Calculated properties

We ran HSE06 hybrid DFT on SnBi4S7 (Cm) (-3% [100] uniaxial strain) and found that its volume per atom is 26.2 A^3/atom.
We ran HSE12 on IrGe (F-43m) and found that its computed energy band gap is 0.00 eV. Experiment gives IrGe (B13, MnP type, Pnma) a band gap of 0 eV (a metal, no gap).
We ran MACE-MPA-0 (machine-learned potential) on Zr2AlO (P6_3/mmc) (remark: doubtful: it relaxed to a cell whose proportions differ from the given one's by over 8%; without LO-TO splitting) and found that its highest-frequency Γ mode without LO–TO splitting is 371 cm-1.
When TaCoIr (Pmma) is calculated with GGA-PBEsol, the electronic DOS in a window of about ±0.4 eV centered on the Fermi energy is 0.586 states/eV per atom and the energy relative to the Pmmm ordering is 8.688 meV/atom.
When Cd2Zn4S5Te (P3) (same cell size and shape as Mg2Zn4S5Te) is calculated with r2SCAN meta-GGA, the hole effective mass (harmonic mean over directions) is 0.427 m0.
When InBPSb (P3m1) (-2.4% [1-100] uniaxial strain) is calculated with HSE06 hybrid DFT, the computed energy band gap is 0.53 eV.
We ran PET-OMAD-S+D3(BJ) (machine-learned potential) on bismuthinite (Bi2S3) ((100) in-plane biaxial strain of +1.5%) and found that its volume per atom is 23.3 A^3/atom. When unstrained Bi2S3 (Pnma) is measured, the volume is 25.11 Å³/atom (diffraction).
When ordered Hf2TiSi0.5Ge1.5 (Amm2) (+1.2% [100] uniaxial strain) is calculated with r2SCAN meta-GGA, the longest Ge–X distance (X = first-shell neighbor) is 2.848 Å and the avg. transverse strain ε_T is -0.323 %.
We ran HSE06 hybrid DFT on CsB3S5 (P1) (+1.5% [100] uniaxial strain) and found that its volume per atom is 24.3 A^3/atom.
When Cr2Ir (Fd-3m) ((001) in-plane biaxial strain of +1%) is calculated with TM, the electronic DOS in a window of about ±0.2 eV centered on the Fermi energy is 0.747 states/eV per atom, the strain energy per atom is 3.808 meV/atom and the direction-averaged in-plane stress σ_ip (positive for tension) is 5.030 GPa.
We ran GGA-PBEsol on CsNa2P (R-3m) and found that its volume per atom is 31.5 A^3/atom.
We ran HSE06 hybrid DFT on Y2NiZnO6 (R-3) and found that its formation energy is -2.38 eV per atom.